Formula & Space group & Case & measured & Theory & Remark & Result \\
\hline
calcite-type ScBO₃ & - & - & - & DFT (r2SCAN) & - & electron self-trapping energy 0.45 eV; depth of the electron polaron state below the conduction band minimum 1.46 eV; Sc-site electron polaron level below the conduction band edge 1.46 eV \\
Al8VMo3N16H8 & P63/mmc & - & - & DFT (r2SCAN) & - & γ (most stable face and termination) 0.06 J/m² \\
CdSiP₂ & Pca2₁ & Ag_Cd center & - & the study of a defect (r²SCAN+rVV10, against HSE06's band edges) & - & ΔHf of the defect at EF = E_VBM + Eg/2 in its most favorable growth limit 0.29 eV \\
HgUO4 & P21/c & - & - & DFT (r2SCAN) & - & atomic volume 15.0 A^3/atom \\
Hf₂Bi₂N & P-3m1 & (0001) surface plane & - & DFT (r2SCAN) & - & surface energy 0.07 J/m² \\
ZnBeAlPN₄ & P2₁/c & (010) surface plane & - & DFT (r2SCAN) & - & surface energy 1.56 J/m² \\
Al₂Si₃₄C₃₅O & Amm2 & - & - & the study of doping limits (r²SCAN, against HSE06's band edges) & - & p-type doping limit relative to the valence band maximum 0.79 eV; CBM energy minus n-type Fermi-level pinning energy 0.21 eV; lower of the n-type and p-type doping limits 0.21 eV \\
PbHg10TcSe4S8 & P1 & - & - & r²SCAN+rVV10 & - & maximum on-site magnetic moment 2.09 μB; magnetization 0.06 T \\
PtGeS & Pca2₁ & - & - & hybrid DFT (HSE06) & - & calculated band gap 1.38 eV \\
Hf₃ZrC₃N & R3m & - & - & DFT (r2SCAN) & - & incompressibility 249 GPa \\
Ta4Rh9Pt7 & P4/mmm & - & - & DFT (PBEsol) & - & D_calc 17.15 g/cc; formation energy with respect to competing phases 23 meV per atom; D(EF) 0.88 per eV per atom \\
Lu6Ta3C8 & P-31m & - & - & DFT (r2SCAN) & the magnetic order is undecided & maximum on-site magnetic moment 0.04 μB; magnetization 0.04 T; Fermi-level spin polarization magnitude 10 % \\
In8W7Se15S7 & R3 & - & - & DFT (r2SCAN) & - & net spin moment 0.00 μB per atom \\
Aurivillius-phase Bi₂W₂O₉ & Pbcn & - & Bi2W2O9 (aurivillius-like): band gap 3.0 eV & hybrid DFT (HSE06) & - & calculated smallest direct band-gap energy Eg,dir 3.64 eV; calculated fundamental gap including spin–orbit effects 3.51 eV \\
Cu(NO₃)₂ & I4₁/a & (211) surface plane & - & r²SCAN+U+rVV10 & - & surface energy 0.27 J/m² \\
Hf2Pd4Pt9 & Cmmm & - & - & DFT (r2SCAN) & - & net spin moment 0.00 μB per atom \\
LaSi & Cmcm & - & - & DFT (r2SCAN) & the magnetic order is undecided & maximum on-site magnetic moment 0.07 μB; magnetization 0.04 T; Fermi-level spin polarization magnitude 18 % \\
RbNaTiGeO₅ & Cmme & - & - & hybrid DFT (HSE06) & - & calculated band gap 4.87 eV \\
La₄Cu₂Te₃ & Cmc2₁ & - & - & DFT (r2SCAN) & - & atomic volume 29.9 A^3/atom \\
SrCdB8O14 & Pm & - & - & r²SCAN+U, scaled to measurement & - & Mn²⁺ luminescence energy from r2SCAN+U 2.28 eV \\
NbIr₃PdAl & C2/m & - & - & DFT (r2SCAN) & - & atomic volume 14.7 A^3/atom \\
Ta4Co2C & Fd-3m & - & - & DFT (r2SCAN) & - & incompressibility 247 GPa \\
La₃Ge₂ & R-3 & (11-26) surface plane & - & DFT (PBEsol) & - & work function 2.91 eV \\
Ba8Hf8O23(O2) & Pmmm & - & - & hybrid DFT (HSE06) & - & calculated band gap 4.89 eV \\
Zr2O3Te & Pcca & - & - & r²SCAN+rVV10 & - & calculated smallest direct band-gap energy Eg,dir 1.28 eV \\
Ca₂Co₃O₈ & P-1 & - & - & r²SCAN+U & - & incompressibility 148 GPa \\
CeZr₂N₄ & Pnma & - & - & DFT (r2SCAN) & - & incompressibility 177 GPa \\
CsNaSr6Nb16O32 & Pm & no spin & - & DFT (r2SCAN) & - & enthalpy of formation -2.80 eV per atom \\
Rb₃La₂AuS₄ & R-3m & - & - & hybrid DFT (HSE06) & - & calculated band gap 2.73 eV \\
LaFeOsSi₂ & I-4m2 & - & - & DFT (r2SCAN) & - & D_calc 8.42 g/cc; formation energy with respect to competing phases 35 meV per atom; atomization energy per atom 5.82 eV per atom; D(EF) 0.50 per eV per atom \\
ordered Mg₀.₅Cd₀.₅S & Pna2₁ & (320) surface plane & - & DFT (r2SCAN) & - & surface energy 0.54 J/m² \\
Tm & Fm-3m & - & Tm (P63/mmc): volume 30.27 Å³/atom (diffraction) & DFT (r2SCAN) & - & atomic volume 30.1 A^3/atom \\